Formula	Space group	Case	Theory	Remark	Highest-frequency Γ mode without LO–TO splitting [1/cm]	experiment
ZrGeSi2O8	P3m1	-	MACE-MPA-0 (machine-learned potential)	without LO-TO splitting	1108	-
SnZn5S6 (tin zinc sulfide)	P3m1	-	MACE-MPA-0+D3(BJ) (machine-learned potential)	without LO-TO splitting	340	-
rutile SnO2	-	-	DFT-LDA	without LO-TO splitting	746	highest zone-centre phonon = 779.2 cm⁻¹ (rutile, powder, Raman)
Ge2InSb3Se8	C222	-	MACE-MPA-0 (machine-learned potential)	without LO-TO splitting	169	-
SnSi5Ge6	Pmm2	-	PET-OMat-S (machine-learned potential)	without LO-TO splitting	393	-
CsI (cesium iodide)	Fm-3m	+3% biaxial strain in (001), no Poisson relaxation	PBE+D3(BJ)	without LO-TO splitting	66	unstrained CsI (Pm-3m): highest zone-centre phonon = 63.7 cm⁻¹ (give or take 1.7)
CsCl-type CoSi	-	+3.6% (111) biaxial strain	PET-OMat-S (machine-learned potential)	without LO-TO splitting	325	unstrained CoSi (P213): highest zone-centre phonon = 420 cm⁻¹ (single crystal, infrared reflectivity)
ordered BaHf0.5Zr0.5O3	P4/mmm	-2.4% (110) biaxial strain	DFT (PBEsol)	without LO-TO splitting	823	-
AgCuS (silver copper sulfide)	Cmcm	+3% biaxial strain in (001), no Poisson relaxation	PET-OMat-S (machine-learned potential)	without LO-TO splitting	310	-
In2SeS	P3m1	-	PBE+D3(BJ)	without LO-TO splitting	273	-
IrCuAl intermetallic	Pmmm	-	MACE-MPA-0 (machine-learned potential)	without LO-TO splitting	340	-
RuIrO4	P21/c	-	MACE-MPA-0 (machine-learned potential)	without LO-TO splitting	564	-
ordered Mo0.25W0.75S2	R3m	-0.75% (0001) biaxial strain	PBE+D3(BJ)	without LO-TO splitting	447	-
WIrCoAl intermetallic	P4mm	-	SevenNet-0 (machine-learned potential)	doubtful: it relaxed to a cell whose proportions differ from the given one's by over 8%; without LO-TO splitting	354	-
zinc-blende GaP	-	-1% uniaxial deformation along [110]	r2SCAN meta-GGA	without LO-TO splitting	367	unstrained GaP (zinc blende, F-43m): highest zone-centre phonon = 367.3 cm⁻¹ (300 K, Raman scattering)
Cu2SeCl2	Pmmm	-	DFT-LDA	without LO-TO splitting	324	-
CuGaAsBr	I2_12_12_1	-	PET-MAD-S 1.6 (machine-learned potential)	without LO-TO splitting	308	-
TaZn2	Fd-3m	-	PET-MAD-S 1.6 (machine-learned potential)	without LO-TO splitting	332	-
zinc-blende ZnTe	-	-	DFT (PBEsol)	without LO-TO splitting	186	highest zone-centre phonon = 177 cm⁻¹ (zinc blende, single crystal, 300 K, off-resonance Raman)
InS (indium sulfide)	-	2D form	PET-OMat-S (machine-learned potential)	without LO-TO splitting	274	-
ordered CdSn0.5Ge0.5O3	R3	-	MACE-MPA-0 (machine-learned potential)	without LO-TO splitting	610	-
ScFeO3 (scandium iron oxide)	R3m	-	MACE-MPA-0 (machine-learned potential)	without LO-TO splitting	652	-
In2GaAs3 (indium gallium arsenide)	P3m1	+1.5% (0001) biaxial strain	PET-OMat-S+D3(BJ) (machine-learned potential)	without LO-TO splitting	241	-
Sr2HfNbO6 (strontium hafnium niobium oxide)	P4/mmm	-	SevenNet-l3i5 (machine-learned potential)	without LO-TO splitting	703	-
TlAlSSe	P4/mmm	-	DFT (PBE)	without LO-TO splitting	200	-
Pt3Hg intermetallic	Pm-3m	+1.6% (111) biaxial strain	DFT-LDA	without LO-TO splitting	185	-
CoNiCuAl	F-43m	-	MACE-MPA-0 (machine-learned potential)	not the ground state; without LO-TO splitting	298	-
cooperite (PtS)	-	+1.8% [110]/[001] shear strain	DFT (PBEsol)	without LO-TO splitting	475	-
Cd2SSe	P-6m2	-	PBEsol+D3(BJ)	without LO-TO splitting	228	-
RuNi2Ga	Fm-3m	-	vdW-DF	without LO-TO splitting	154	-
ordered Ge0.375Si0.625	Pmm2	+3% (001) biaxial strain	PET-OMat-S (machine-learned potential)	without LO-TO splitting	458	-
HfCu intermetallic	Pm-3m	-	PET-OMAD-S (machine-learned potential)	without LO-TO splitting	144	-